DFT results

compound; space group; expt.; functional; result
MoS2; P63/mmc; "bulk modulus = 53.4 GPa (powder, energy-dispersive synchrotron XRD in a diamond anvil cell); MoS2 (phase not stated): pressure slope of the gap = 22.1 meV/GPa (monolayer, 298 K, mechanically exfoliated, on substrate, direct, photoluminescence)"; r²SCAN+rVV10; "pressure coefficient of the band gap dE_g/dP -40.0 meV/GPa; calculated V(dE_g/dV) 1.22 eV; calculated logarithmic volume derivative of the minimum direct bandgap -0.96 eV; bulk modulus 30.5 GPa"
Y₃Ti₃Rh₉Si₂; P6̄2m; -; DFT (r2SCAN); "free-carrier plasma frequency 2.78 eV; square root of the mean-square Fermi velocity 4.05 ×10⁵ m/s; product of electrical resistivity ρ and carrier mean free path λ 27.2 ×10⁻¹⁶ Ω m²; minimum plasma energy ħω_p 1.29 eV; Drude plasma energy (maximum over directions) 4.46 eV; ρ × λ (best axis) 11.1 ×10⁻¹⁶ Ω m²"
BaCa(SO₄)₂; P3̄m1; -; hybrid DFT (HSE06); calculated E_g 7.19 eV
TbY4N5; I4/mmm; -; DFT (r2SCAN); atomic volume 14.7 Å³ per atom
Nb₂Pd₄Au₃; C2/m; -; DFT (r2SCAN); "wavelength of the reflectance dip 520 nm; R at the reflectance dip 52 %"
Ba₂Mg₃In₄Al; P4̄m2; -; DFT (r2SCAN); "Re ε_r at 633 nm wavelength 3.2; imaginary part of the dielectric constant at a wavelength of 633 nm 19"
MgIn₆Cl₈; R3̄; -; r²SCAN+rVV10; "electric field gradient V_zz at Mg 0.049 ×10²¹ V/m²; asymmetry parameter of the electric field gradient at Mg 0.00; Mg NQCC (absolute value) 0.235 MHz; max. NQR freq. (Mg) 0.071 MHz; electric field gradient V_zz at In -6.60 ×10²¹ V/m²; asymmetry parameter of the electric field gradient at In 0.39"
Ba2Te3O8; C2/c; -; r²SCAN+rVV10; bulk modulus B 15 GPa
KSnVCl₆; P312; -; r²SCAN+U+rVV10; μ_0M_s 0.090 T
Zr₂WB₆; P6/mmm; -; DFT (r2SCAN); "mean Bader atomic volume of zirconium 11.3 Å^3; mean Bader atomic volume of tungsten 13.6 Å^3; mean Bader atomic volume of boron 8.5 Å^3"
Pb₂Cu(OH)₂Cl₃; I4₁/acd; -; r²SCAN+rVV10; "ab-plane effective electron mass 0.93 m_0; electron effective mass along c 0.64 m_0"
BaNiSn2Ge; I4mm; -; DFT (r2SCAN); "L* (CIELAB colour) 80; CIE a* 1; CIELAB b* (+ yellow, − blue) 3; C* (CIELAB color) 3"